Calculated properties

According to DFT-PBE, a (1 1 0)-oriented surface of cubic LaH3 (film thickness 5.8 Å) has an electron affinity of 1.86 eV. At the rev-vdW-DF2 level, an arsenic substitutional on tellurium (As_Te) (site 4 of 6) in WMo3Se2Te6 (P3m1) (1 in every 18 substituted) shows a unit-cell parameter a of 3.474 Å, a unit-cell parameter c of 27.27 Å, an average bond length at the dopant site (3 nearest neighbors) of 2.542 Å and a ΔV/V (per-atom volumes) of -1.302 %. According to DFT-PBEsol, a (0 1 0)-oriented surface of titanium palladium silicide (TiPdSi2) (Pmc21) (film thickness 4.8 Å) has an electron affinity of 4.57 eV. According to DFT-r2SCAN, a neutral vacancy on the aluminum sublattice (V_Al) (next to 4 As) in Al3PAs2 (I-4m2) (calculated in a cell of 30 atoms) has an average displacement of first-nearest-neighbor atoms away from the defect site of -0.165 Å and a largest host-atom relaxation distance of 0.185 Å. At the DFT (LDA) level, a neutral lithium interstitial (Li_i) in gallium aluminum oxide (GaAlO3) (R3c) (40 atoms per supercell, pure elements as reference) (remark: doubtful: it includes the strain energy of another functional's geometry) shows a defect formation enthalpy ΔHf of 1.54 eV. According to DFT-HSE06, wurtzite CuI (P63mc) has a calculated energy band gap of 2.73 eV. When CuI (cubic (Td)) is measured, the band gap is 3.12 eV (single crystal, direct). According to MACE-MPA-0 (machine-learned potential), an arsenic substitutional on selenium (As_Se) (site 3 of 3) in TiMo3Se3Te5 (P3m1) (1 in every 9 substituted) (remark: doubtful: it includes the strain energy of another functional's geometry) has a substitution energy of 1.25 eV. According to DFT-PBEsol, a (10-10)-oriented surface of MgGdGa intermetallic (P-62m) (film thickness 6.3 Å) has a total magnetic moment per atom of 2.53 Bohr magnetons per atom. According to DFT (LDA), a (1 0 1)-oriented surface of CuAl2-type CrSb2 (film thickness 6.5 Å) has an E_vac − EF of 4.71 eV. According to DFT-PBEsol, the (001) surface of rock-salt NaBr (Fm-3m) (11.9 Å film) has an electron affinity of 2.17 eV. Experiment gives NaBr (Fm-3m) an electron affinity of 0.4 eV (experimental parameter quoted from the review by Poole et al.). At the DFT-PBEsol level, gamma-CuCl shows a formation energy of -0.41 eV per atom. Experimentally, it has a formation enthalpy of -137 kJ/mol (298 K). According to RPBE, the (100) surface of beta-Ga2O3 (C2/m) (6.1 Å film) (remark: doubtful: it includes the strain energy of another functional's geometry) has a surface energy γ of 0.27 J m⁻². According to rev-vdW-DF2, V2MnCo intermetallic (P4/mmm) has a density of states within about 0.2 eV of the Fermi energy of 0.892 states/eV per atom, an average vF of 2.551 10⁵ m/s, a spin polarization near the Fermi level of 38.00 % and a largest local spin magnetic moment μ_spin of 1.072 μ_B. According to DFT-PBE, a two-dimensional (2D) nanosheet of platinum telluride (Pt3Te2) (I4/mmm) (N = 4 layers) (remark: doubtful) has a density of states within about 0.2 eV of the Fermi energy of 0.435 states/eV per atom. At the DFT-r2SCAN level, a (1 1 0)-oriented surface of titanium tin sulfide (TiSnS4) (Imma) (film thickness 10.0 Å) shows a calculated min. direct gap of 1.139 eV. At the DFT-PBE level, NiCu4 intermetallic (C2/m) shows a density of states within about 0.2 eV of the Fermi energy of 0.475 states/eV per atom.